First-principles data

When YFI<sub>2</sub> in P6<sub>3</sub>/mmc, #194 (-3% biaxial strain in the (11-20) plane) is calculated with r2SCAN+D3(BJ)-ATM, the volume per atom is 27 A^3/atom.

We ran DFT-PBEsol on NbNiSi in P6<sub>3</sub>mc, #186 and found that its volume per atom is 14 A^3/atom.

We ran DFT-r2SCAN on rock-salt ScP in Fm-3m and found that its volume per atom is 19 A^3/atom. Experimentally, ScP (Fm-3m) has a volume of 18.74 Å³/atom (diffraction).

We ran DFT-PBEsol on palladium monogermanide (PdGe) in P2<sub>1</sub>3, #198 and found that its volume per atom is 15 A^3/atom. In the lab, PdGe (Pnma) shows a volume of 15.75 Å³/atom (diffraction).

When Au2Ni3Sn2 in R-3m is calculated with AM05, the volume per atom is 15 A^3/atom.

When Sr<sub>3</sub>Ga<sub>2</sub>O<sub>6</sub> in I4/mmm, #139 is calculated with DFT-PBEsol, the volume per atom is 14 A^3/atom.

When ferroelectric lithium metatantalate in R3c, #161 (+1.5% biaxial strain in the (0001) plane) is calculated with DFT-PBEsol, the volume per atom is 11 A^3/atom. When unstrained LiTaO3 (R3c) is measured, the volume is 10.57 Å³/atom (293 K, diffraction).

We ran optB88-vdW on WIrTiAl in F-43m, #216 and found that its volume per atom is 15 A^3/atom.

When MgCdZn<sub>2</sub>S<sub>4</sub> in R3m, #160 (-3.6% uniaxial strain along [11-20]) is calculated with SevenNet-l3i5 (machine-learned potential), the volume per atom is 22 A^3/atom.

When ScAgGa in P-6m2, #187 (+1.5% uniaxial strain along [1-100]) is calculated with DFT-HSE06, the volume per atom is 19 A^3/atom.

When niobium(IV) sulfide (NbS<sub>2</sub>) in R-3m, #166 (-1% biaxial strain in the (0001) plane) is calculated with HSE06+D3(BJ), the volume per atom is 18 A^3/atom.

When Pt<sub>3</sub>Au<sub>6</sub>ZnHg<sub>2</sub> in Cmm2, #35 (-1% biaxial strain in the (100) plane) is calculated with HSEsol, the volume per atom is 17 A^3/atom.

We ran DFT-PBEsol on TiPt6Pd in P4/mmm (+2% biaxial strain in the (001) plane) and found that its volume per atom is 15 A^3/atom.

When Mo2BGe in P63/mmc is calculated with DFT-PBEsol, the volume per atom is 13 A^3/atom.

We ran DFT-HSE06 on Y<sub>3</sub>GaSe<sub>2</sub> in Immm, #71 and found that its volume per atom is 25 A^3/atom.

We ran PET-OMat-S (machine-learned potential) on β-tellurium(VI) oxide and found that its volume per atom is 12 A^3/atom. In the lab, it shows a volume of 11.27 Å³/atom (diffraction).

We ran PET-MAD-S 1.6 (machine-learned potential) on Ir4Bi4Se3S in R3 and found that its volume per atom is 21 A^3/atom.

We ran DFT (LDA) on GeSi<sub>3</sub> in P3m1, #156 (at 4 GPa) and found that its volume per atom is 20 A^3/atom.

We ran PET-OMAD-S (machine-learned potential) on CaCdBi in I4/mmm, #139 and found that its volume per atom is 27 A^3/atom.

We ran DFT-PBEsol on zinc fluorozirconate (ZnZrF<sub>6</sub>) in R-3, #148 (-0.8% uniaxial strain along [0001]) and found that its volume per atom is 16 A^3/atom.

We ran r2SCAN+SOC on Sn<sub>2</sub>Si<sub>2</sub>Ge in R3m, #160 and found that its volume per atom is 26 A^3/atom.

We ran DFT-HSE06 on Co<sub>3</sub>CuAl<sub>2</sub> in P4mm, #99 (+3% biaxial strain in the (001) plane) and found that its volume per atom is 13 A^3/atom.

When In<sub>2</sub>GaAlP<sub>4</sub> in P3m1, #156 is calculated with DFT-r2SCAN, the volume per atom is 23 A^3/atom.

When ZrCoNiZn in F-43m, #216 is calculated with PET-OMat-S (machine-learned potential), the volume per atom is 14 A^3/atom.

When Ag<sub>3</sub>AlGa<sub>2</sub>O<sub>6</sub> in C2/m, #12 is calculated with DFT-r2SCAN, the volume per atom is 12 A^3/atom.

We ran DFT-PBEsol on SrMg<sub>2</sub>Sn<sub>2</sub> in I4/mmm, #139 and found that its volume per atom is 28 A^3/atom.

We ran DFT-PBEsol on Ru<sub>2</sub>PdAl<sub>2</sub> in Fmm2, #42 and found that its volume per atom is 14 A^3/atom.

We ran PET-MAD-S 1.6 (machine-learned potential) on SbSO in I4/mmm and found that its volume per atom is 17 A^3/atom.

When InAl3AsSb3 in Cm is calculated with DFT-PBEsol, the volume per atom is 29 A^3/atom.

When LiCd<sub>2</sub>GaTe<sub>4</sub> in I-42m, #121 (at 6 GPa) is calculated with DFT-PBEsol, the volume per atom is 28 A^3/atom.

We ran r2SCAN+rVV10 on TiRhCuGa in F-43m, #216 (+2.4% biaxial strain in the (111) plane) and found that its volume per atom is 14 A^3/atom.

We ran DFT-PBEsol on FePdPt<sub>2</sub> in P4/mmm, #123 (+1.5% uniaxial strain along [110]) and found that its volume per atom is 14 A^3/atom.